Calculated properties

Within r²SCAN+rVV10, Ba₃Ti₂O₅Br₂ (space group I4/mmm, no. 139) (remark: the magnetic order is undecided) is found to have a largest atomic moment of 0.55 μB, a magnetisation of 0.00 T, a size of the spin polarisation at Fermi level of 0.00 % and a lead of parallel spins over the best other order of -4 meV per magnetic atom.

Within r²SCAN+D3, Hf₄Te₅ (space group P6₃/mmc, no. 194) (remark: the magnetic order is undecided) is found to have a largest atomic moment of 0.21 μB, a magnetisation of 0.06 T, a size of the spin polarisation at Fermi level of 44 % and a lead of parallel spins over the best other order of 2 meV per magnetic atom.

Al₁₅VTe₈S₁₆ (space group Pc, no. 7) was studied in r²SCAN+rVV10 (remark: the magnetic order is undecided), where its largest atomic moment equals 1.73 μB, its magnetisation equals 0.02 T and its lead of parallel spins over the best other order equals 0.0 meV per magnetic atom.

Ag20Bi3TcF32 (space group I-4) was studied in DFT (r2SCAN) (remark: the magnetic order is undecided), where its largest atomic moment equals 2.43 μB, its magnetisation equals 0.06 T and its lead of parallel spins over the best other order equals 0.0 meV per magnetic atom.

Within DFT (r2SCAN), VCoPt₂ (space group I4/mmm, no. 139) (remark: the magnetic order is undecided) is found to have a largest atomic moment of 1.96 μB, a magnetisation of 0.00 T, a size of the spin polarisation at Fermi level of 0.00 % and a lead of parallel spins over the best other order of 0.0 meV per magnetic atom.

NbMo₆S₈ (space group P1, no. 1) was studied in DFT (r2SCAN) (remark: the magnetic order is undecided), where its largest atomic moment equals 0.50 μB, its magnetisation equals 0.04 T, its size of the spin polarisation at Fermi level equals 88 % and its lead of parallel spins over the best other order equals 4 meV per magnetic atom.

Within DFT (r2SCAN), V4Mn5Co (space group C2/m) is found to have a largest atomic moment of 2.78 μB, a magnetisation of 0.44 T and a size of the spin polarisation at Fermi level of 31 %.

La₄Mg₃MnBi₄ (space group P4̄2m, no. 111) was studied in r²SCAN+rVV10 (remark: the magnetic order is undecided), where its largest atomic moment equals 4.21 μB, its magnetisation equals 0.09 T, its size of the spin polarisation at Fermi level equals 24 % and its lead of parallel spins over the best other order equals 0.0 meV per magnetic atom.

AgCo₇Au₈O₁₆ (space group P3̄m1, no. 164) was studied in r²SCAN+U, where its largest atomic moment equals 0.60 μB, its magnetisation equals 0.00 T, its size of the spin polarisation at Fermi level equals 0.00 % and its lead of parallel spins over the best other order equals -68 meV per magnetic atom.

alpha-NiMoO₄ (space group C2/m, no. 12) was studied in r²SCAN+U (remark: the magnetic order is undecided), where its largest atomic moment equals 1.69 μB, its magnetisation equals 0.32 T and its lead of parallel spins over the best other order equals 0.0 meV per magnetic atom. In experiments on it, the ordered moment is 1.45 μB (for Ni, 1.5 K, neutron powder diffraction).

Within DFT (r2SCAN), LuScC (space group R3̄m, no. 166) (remark: the magnetic order is undecided) is found to have a largest atomic moment of 0.02 μB, a magnetisation of 0.02 T and a size of the spin polarisation at Fermi level of 46 %.

Within DFT (r2SCAN), MnCoAs₂ (space group P3̄m1, no. 164) is found to have a largest atomic moment of 3.74 μB, a magnetisation of 0.81 T, a size of the spin polarisation at Fermi level of 51 % and a lead of parallel spins over the best other order of 52 meV per magnetic atom.